Simulation summary

crystal	symmetry	method	cell volume per atom [Å^3/atom]	expt.
Ni31Si12	P321	revPBE+D3	10	volume 11.01 Å³/atom (diffraction)
rutile MnF2	P42/mnm	rVV10	13	volume 13.10 Å³/atom (diffraction)
HfAu	P4/nmm	BLYP	21	-
Cs2TeI6	Fm-3m	rVV10	45	-